Calculated properties

hexagonal ZrPtGa in P6<sub>3</sub>/mmc, No. 194 by HSE06 → volume 17.1 Å3/atom
tetragonal CaCo<sub>2</sub>Si<sub>2</sub> in I4/mmm, No. 139, -1.2% biaxial strain parallel to (001) by HSE06 → lowest q = 0 optical phonon frequency ν<sub>opt</sub> (minus sign if imaginary) 223.2 cm-1
zircon-type HfSiO<sub>4</sub>, -1% biaxial strain parallel to (110) by HSE06 → volume 10.7 Å3/atom; vs expt.: unstrained HfSiO4 (I41/amd): volume 10.73 Å³/atom (diffraction)
GeSi4C5 in I-4m2 by mBEEF (remark: doubtful) → conduction-band effective mass 0.30 m_e
rhombohedral CuGePTe in R3m, No. 160 by r²SCAN → crystallographic density D<sub>x</sub> 5.295 g/cm^3, mean nearest-neighbor separation 2.345 Å, a-axis lattice constant 4.014 Å, c lattice constant 19.88 Å, average distance from the Te site to its 4 nearest neighbors 2.528 Å
RbMgInBr6 in P312 by r²SCAN → E<sub>form</sub> -1.60 eV atom⁻¹
monoclinic CaAuInGa in C2/m, No. 12, 1.5 GPa by HSE12 → calculated electronic band gap 0.00 eV
Sr2Cd4AlInSi2 in C2 by LDA → mean density of states in a window of roughly ±0.2 eV centred on E<sub>F</sub> 0.233 states/eV per atom
monoclinic HfZr<sub>2</sub>WN<sub>4</sub> in P2/m, No. 10 by PET-OMat-S (machine-learned potential) → bulk elastic modulus 273 GPa
monoclinic AgCoS<sub>2</sub> in C2/m, No. 12 by r²SCAN → volume 17.2 Å3/atom
α-GeTe in R3m, +0.5% uniaxial strain along [1-100] by HSE06 → calculated electronic band gap 0.73 eV; vs expt.: unstrained GeTe (distorted rock salt, R3m): band gap 0.6 eV
monoclinic Ga<sub>5</sub>P<sub>2</sub>AsBi<sub>2</sub> in C2, No. 5 by PET-OMat-S (machine-learned potential) → bulk elastic modulus 51 GPa
trigonal La<sub>3</sub>In<sub>2</sub>Ga in P-3m1, No. 164, uniaxial [11-20] strain of +1.5%, laterally clamped by HSE06 → calculated electronic band gap 0.00 eV
monoclinic In<sub>2</sub>AlGaTe<sub>4</sub> in Cm, No. 8 by GAM (remark: doubtful: it relaxed to a cell whose proportions differ from the given one's by over 8%) → conduction-band effective mass 0.35 m_e
CsRbS in R-3m by PET-OMAD-S (machine-learned potential) → elastic stiffness coefficient c<sub>44</sub> 7.80 GPa, ν<sub>H</sub> 0.333, polycrystalline longitudinal sound velocity 2.620 km s⁻¹, shear sound speed (polycrystalline) 1.312 km s⁻¹, θ<sub>D</sub>^el 127.9 K
orthorhombic HfO<sub>2</sub> in Pmn2<sub>1</sub>, No. 31, strained +3.38% in shear between [100] and [010] by GW (G₀W₀@LDA) → calculated lowest direct band-gap energy E<sub>dir</sub> 5.925 eV; vs expt.: unstrained HfO2 (phase not stated): smallest direct gap 5.9 eV
orthorhombic MgScInSi in Pmmm, No. 47 by r²SCAN → crystallographic density D<sub>x</sub> 4.523 g/cm^3, mean nearest-neighbor separation 2.948 Å, a-axis lattice constant 4.103 Å, b 4.233 Å, c lattice constant 4.484 Å, average distance from the Si site to its 12 nearest neighbors 3.023 Å
D022 VNi3 in I4/mmm, +1.5% biaxial strain in the (001) plane by PBEsol → mean density of states in a window of roughly ±0.2 eV centred on E<sub>F</sub> 0.663 states/eV per atom, average electron speed at the Fermi level 2.696 10⁵ m/s, energy difference ΔE with respect to the unstrained lattice 4.951 meV per atom, half-trace of the in-plane stress tensor (compression negative) 4.791 GPa
rhombohedral S in R-3, No. 148, 2 GPa by HSE06+BSE → exciton binding energy (lowest direct state) 0.483 eV, real part of the complex refractive index at 589 nm with excitonic effects 2.681; vs expt.: S (Fddd) at ambient pressure: refractive index 2.038 (native sulphur)
chalcopyrite Ga<sub>0.5</sub>Al<sub>0.5</sub>N by TASK → calculated electronic band gap 4.20 eV
rhombohedral GeSe in R-3m, No. 166 by LDA (remark: without LO-TO splitting) → top zone-centre optical mode 253 cm-1; vs expt.: GeSe (gamma, hexagonal layered, P63mc): highest zone-centre phonon 269 cm⁻¹ (Raman spectroscopy)
tetragonal LuAu<sub>2</sub>In<sub>2</sub> in I4/mmm, No. 139, constrained to the LaAu<sub>2</sub>In<sub>2</sub> lattice by HSE12 → calculated electronic band gap 0.00 eV
rhombohedral La<sub>2</sub>AlGaO<sub>6</sub> in R-3, No. 148 by MACE-MPA-0 (machine-learned potential) (remark: doubtful: the cell is unstable against strain in DFT) → bulk elastic modulus 180 GPa
orthorhombic VSi<sub>2</sub> in Cmcm, No. 63 by r²SCAN-L → volume 13.1 Å3/atom; vs expt.: VSi2 (P6422): volume 12.82 Å³/atom (diffraction)
orthorhombic LaScO<sub>3</sub>, uniaxial strain ∥ [010]: -1.2% by DD-RSH-CAM → calculated lowest direct band-gap energy E<sub>dir</sub> 7.316 eV; vs expt.: unstrained LaScO3 (Pnma): band gap 6.0 eV (onset of optical conductivity)
LiIn2SbS2 in I-4m2, on the lattice of LiIn2AsS2 by HSE06 → calculated lowest direct band-gap energy E<sub>dir</sub> 0.811 eV
orthorhombic ZrPdAuAl in Imm2, No. 44 by HSE06 → mean density of states in a window of roughly ±0.4 eV centred on E<sub>F</sub> 0.358 states/eV per atom
orthorhombic Li<sub>2</sub>H<sub>4</sub>O<sub>2</sub>BrI in Pmm2, No. 25, uniaxial strain ∥ [001]: +1% by r²SCAN → distance from lithium to the furthest atom in its first coordination sphere 2.053 Å, mean transverse normal strain -0.308 %
tetragonal Ir<sub>3</sub>Ga in P4/mmm, No. 123 by r²SCAN (remark: doubtful) → intraband plasma frequency ω<sub>p</sub> (E ∥ c) 5.221 eV
tetragonal InGaB<sub>2</sub>N<sub>4</sub> in I-42m, No. 121, uniaxial strain ∥ [001]: +1.6% by r²SCAN → volume 9.3 Å3/atom
hexagonal HfNb<sub>2</sub>N<sub>3</sub> in P-6m2, No. 187 by PBEsol → mean density of states in a window of roughly ±0.4 eV centred on E<sub>F</sub> 0.284 states/eV per atom, arithmetic mean of the Voigt and Reuss shear moduli 187.9 GPa, Hill Young's modulus E<sub>H</sub> 470.8 GPa, elastic stiffness coefficient c<sub>11</sub> 578.9 GPa, elastic stiffness coefficient c<sub>12</sub> 200.3 GPa, elastic stiffness coefficient c<sub>13</sub> 165.4 GPa
Hf2N2Se in P63/mmc, +1.5% biaxial strain in the (0001) plane, other dimensions held by PET-OMat-S (machine-learned potential) → energy difference ΔE with respect to the unstrained lattice 8.517 meV per atom, half-trace of the in-plane stress tensor (compression negative) 5.843 GPa